DFT results

| Compound | Symmetry | lab value | Functional | Result |
|---|---|---|---|---|
| SrGe₇N₁₀ | Pc | - | HSE06 | theoretical E_g^dir 3.90 eV; theoretical E_g^SOC 3.78 eV |
| La2Ti2SiO9 | P21/c | - | HSE06 | theoretical E_g^dir 5.07 eV; theoretical E_g^SOC 5.06 eV |
| MgSb2O6 | P42/mnm | optical gap = 4.05 eV (the middle of three measurements from 3.86 to 4.3 eV, at an unstated temperature) | HSE06 | theoretical E_g^dir 3.17 eV |
| Ag₂MgGeO₄ | Pc | - | r2SCAN | theoretical E_g^dir 1.14 eV |
| SrCu₂SiSe₄ | I222 | - | r²SCANh | theoretical E_g^dir 1.32 eV; crystal density 4.92 g/cm^3; E_hull (compound itself excluded from the hull) 40 meV/atom |
| AgBiO₂ | P2₁/m | - | HSE06 | theoretical E_g^dir 2.83 eV; theoretical E_g^SOC 2.11 eV |
| 3R-CuScO₂ | - | optical gap = 3.88 eV (3-layer polytype, powder, UV-vis absorption spectra) | HSE06 | theoretical E_g^dir 3.68 eV; crystal density 4.56 g/cm^3; E_hull (compound itself excluded from the hull) -13 meV/atom |
| GeSeS | P2₁/c | - | HSE06 | theoretical E_g^dir 2.94 eV; theoretical E_g^SOC 2.58 eV |
| chalcopyrite ZnGeP2 | I-42d | smallest direct gap = 2.34 eV (chalcopyrite, 298 K, at Gamma), band gap = 2.2 eV (chalcopyrite, 298 K) | HSE06 | theoretical E_g^dir 2.04 eV; theoretical E_g^SOC 1.87 eV |
| orthorhombic Cu₂CdGeSe₄ | - | band gap = 1.2 eV (wurtz-stannite, 300 K, direct) | HSE06 | theoretical E_g^dir 0.94 eV |
| Rb₂SiSb₂ | Ibam | - | HSE06 | theoretical E_g^dir 1.40 eV; theoretical E_g^SOC 1.18 eV |
| Bi₂TeSe₂ | R3m | Bi2TeSe2 (alloy, R-3m): band gap = 0.25 eV (ARPES at 10-80 K) | HSE06 | theoretical E_g^dir 0.80 eV; theoretical E_g^SOC 0.00 eV |